CdHgC4N4Se4 (I-4, tetragonal) by r2SCAN meta-GGA => volume 23.0 Å³ per atom [measured: volume = 21.87 Å³/atom (291 K, diffraction)]
ε-Ag3Sn (Pmmn) by MS-B86bl => volume 18.6 Å³ per atom [measured: volume = 18.49 Å³/atom (diffraction)]
FeSi-type cobalt monosilicide, +3% uniaxial strain along [111] by vdW-DF2 => volume 11.7 Å³ per atom
SnSi5 (P3m1), +3% biaxial strain in the (0001) plane by mBEEF => volume 23.2 Å³ per atom
Pd2AuIn (P4/mmm) by optPBE-vdW => volume 17.3 Å³ per atom
MoPtAl2 (P4/mmm, tetragonal), -1% biaxial strain in the (001) plane by PET-MAD-S 1.6 (machine-learned potential) => volume 14.5 Å³ per atom
Ba3MoO6 (C2/m, monoclinic), -1% biaxial strain in the (010) plane by DFT (PBEsol) => volume 16.3 Å³ per atom
AgScSiSe4 (I-4, tetragonal) by r²SCAN+SOC => volume 26.1 Å³ per atom
Ga4NP2Sb (R3m, rhombohedral) by SevenNet-l3i5 (machine-learned potential) => volume 20.5 Å³ per atom
MgCd4Se5 (R3m) by DFT (PBEsol) => volume 27.7 Å³ per atom
PdGaSn (F-43m) by HSE06 hybrid DFT => volume 20.0 Å³ per atom
Ti2ZnGe3 (Amm2, orthorhombic), -1% biaxial strain in the (100) plane by r²SCAN+SOC => volume 15.5 Å³ per atom
InGa3N3As (Cm, monoclinic) by GFN1-xTB (tight binding) => volume 15.8 Å³ per atom
CdIn2SiO6 (R-3, rhombohedral) by DFT (PBEsol) => volume 11.4 Å³ per atom
Mg5SSe4 (Immm, orthorhombic), at 6 GPa by r²SCAN-L => volume 18.2 Å³ per atom
Rb2TiCl4Br2 (I4/mmm, tetragonal) by r2SCAN meta-GGA => volume 29.6 Å³ per atom